{"compound": "Nd3Co3Bi4", "space_group": "I-43d", "method": "PBE", "ΔEf [eV/atom]": -0.37}
{"compound": "Mg₃Cu₂P₂S", "space_group": "P4/mmm", "method": "PBEsol", "near-Fermi-level density of states (DOS, window half-width ≈ 0.2 eV) [states/eV per atom]": 0.426}
{"compound": "InGa₃Se₃S", "space_group": "P3m1", "system": "-1.2% (0001) biaxial strain", "method": "PBE+D3(BJ)", "theoretical band gap [eV]": 1.04}
{"compound": "GaBSb₂", "space_group": "R3m", "method": "r2SCAN", "theoretical band gap [eV]": 0.00}
{"compound": "Pt₂SbAs", "space_group": "P6̄m2", "system": "-1% (0001) biaxial strain", "method": "PBEsol", "a [angstrom]": 3.993, "unit cell dimension c [angstrom]": 5.490, "density [g/cm3]": 12.85, "avg. NN distance rNN [angstrom]": 2.674, "shortest As–neighbor distance in the first coordination shell [angstrom]": 2.666, "largest As–ligand distance in the first coordination shell [angstrom]": 2.666}
{"compound": "Ga₂AlSb₃", "space_group": "I4̄m2", "method": "r2SCAN", "volume [Å³/atom]": 29.1}
{"compound": "AlB₂N₂As", "space_group": "Cm", "method": "PW91", "near-Fermi-level density of states (DOS, window half-width ≈ 0.2 eV) [states/eV per atom]": 0.148}
{"compound": "B₃As₂Sb", "space_group": "P3m1", "system": "-0.8% uniaxial deformation along [0001]", "method": "PBEsol", "lowest optical phonon frequency at Γ (imaginary shown as negative) [cm⁻¹]": 97.19, "average high-frequency dielectric constant": 10.49, "directionally averaged long-wavelength refractive index": 3.239}
{"compound": "SnSi₅", "space_group": "I4̄m2", "system": "-1.2% uniaxial deformation along [100]", "method": "GFN1-xTB (tight binding)", "volume [Å³/atom]": 23.3}
{"compound": "Ge₂SSe", "space_group": "P2₁/m", "system": "-1.6% uniaxial deformation along [100]", "method": "PBE", "theoretical band gap [eV]": 0.82, "experimental value": "unstrained Ge2SSe (alloy, Pnma): band gap = 1.38 eV (polarised absorption and photoreflectance)"}
{"compound": "PbBi", "space_group": "P4/mmm", "system": "-3% biaxial strain in (110), no Poisson relaxation", "method": "PET-OMAD-S (machine-learned potential)", "strain energy per atom [meV/atom]": 19.16, "mean biaxial stress (tension positive) [GPa]": -3.643}
{"compound": "NbW3Se8", "space_group": "P-6m2", "system": "+1% biaxial strain in the (0001) plane", "method": "rVV10", "volume [Å³/atom]": 22.1}